DFT results

sphalerite-type cadmium(II) selenide, [111] axis strained by +2.25%, remaining dimensions unchanged / OFR2 / directionally averaged hole effective mass (harmonic mean) 0.191 m0 / energy difference ΔE with respect to the unstrained lattice 2.478 meV/atom / uniaxial stress σ (positive in tension) 1.768 GPa [experiment: unstrained CdSe (P63mc): hole mass 0.6 m_e]
Ga3AlBN5 (R3m) / PBEsol / conduction-band effective mass 0.25 m0
La2CCl2 (P-3m1, no. 164) / LDA / directionally averaged hole effective mass (harmonic mean) 1.989 m0
MgCu3 (Pmmn) / PBEsol (remark: doubtful) / refractive index at 589 nm 0.892
TiMnPdCd (Pmmm, no. 47), (010) in-plane biaxial strain of -1.5% / PBEsol (remark: doubtful) / magnetic moment 0.27 μB per atom
LaTiNO2 (I212121), +3% biaxial strain in the (001) plane, other dimensions held / PBEsol / conduction-band effective mass 1.08 m0
ZrSe (P-62m, no. 189) / MS0 / V/N 22.6 Å³ per atom
AlNbO4 (aluminium niobate) (P21212, no. 18) / r2SCAN / directionally averaged hole effective mass (harmonic mean) 1.562 m0
Zn2Ge2PAs3 (P1, no. 1), -1% strain applied along the [100] axis / CHGNet 0.3.0 (machine-learned potential) / V/N 22.9 Å³ per atom
Ga2AlB2P5 (R3m, no. 160), R3m configuration, 29% heteroatomic pairs / PBEsol / enthalpy of formation -0.20 eV atom⁻¹
MoSeTe (Pm, no. 6), (001) in-plane biaxial strain of -0.5% / r²SCAN+D3(BJ) / density of states within about 0.4 eV of the Fermi energy 0.269 states/eV per atom / energy difference ΔE with respect to the unstrained lattice 0.634 meV/atom / direction-averaged in-plane stress σ_ip (positive for tension) -0.852 GPa
As2Te3 (arsenic(III) telluride), two-dimensional (2D) nanosheet / r2SCAN / theoretical E_gap 0.62 eV
Rb2AgLuF6 (Fm-3m, no. 225) / PBEsol / second-order elastic constant C44 7.72 GPa / isotropic Poisson ratio (VRH) 0.389 / polycrystalline P-wave velocity 3.449 km/s / polycrystalline shear wave velocity 1.470 km/s / Debye temperature Θ_D from the average sound velocity 187.8 K
Hf3PO (Cmcm, no. 63) / SevenNet-l3i5 (machine-learned potential) (remark: without LO-TO splitting) / ω_max(Γ) 408 cm⁻¹
CsRb3Pb2Sn2 (Pm) / PET-OMAD-S (machine-learned potential) / enthalpy of formation -0.14 eV atom⁻¹
2H-elemental silicon, (11-20) in-plane biaxial strain of -3.6% / PET-OMat-S (machine-learned potential) / V/N 19.4 Å³ per atom [experiment: unstrained Si (Fd-3m): volume 20.02 Å³/atom (300 K, diffraction)]
TiOsFeAl (F-43m, no. 216), (001) in-plane biaxial strain of +1.2% / PBEsol / orbital moment m_orb of the most strongly magnetic element 0.078 μ_B / energy difference ΔE with respect to the unstrained lattice 3.734 meV/atom / direction-averaged in-plane stress σ_ip (positive for tension) 4.077 GPa
MgZn5Se6 (P3m1, no. 156) / MACE-MPA-0 (machine-learned potential) / enthalpy of formation -0.81 eV atom⁻¹
CsCl-type IrAl, (111) in-plane biaxial strain of -0.75% / r2SCAN / density of states within about 0.2 eV of the Fermi energy 0.246 states/eV per atom / energy difference ΔE with respect to the unstrained lattice 2.388 meV/atom / direction-averaged in-plane stress σ_ip (positive for tension) -3.803 GPa
InGa4Al2N7 (R3m, no. 160) / PBEsol / theoretical E_gap 0.97 eV
ScTiZr6 (P-6m2) / PET-OMat-S (machine-learned potential) / V/N 22.6 Å³ per atom
SiS2 (silicon(IV) sulfide) (C2, no. 5) / PBEsol / theoretical E_gap 2.90 eV
As2SSe2 (C2/m, no. 12), under 0.5 GPa pressure / HSE06+D3(BJ) (remark: doubtful) / strong-absorption onset (α = 10 μm⁻¹) 1.536 eV
BaYCo2O5 (P4/mmm, no. 123), ferromagnetic order / PBEsol+SOC / density of states within about 0.2 eV of the Fermi energy 0.867 states/eV per atom / largest local spin magnetic moment μ_spin 1.783 μ_B / magnitude of the largest atomic orbital magnetic moment 0.106 μ_B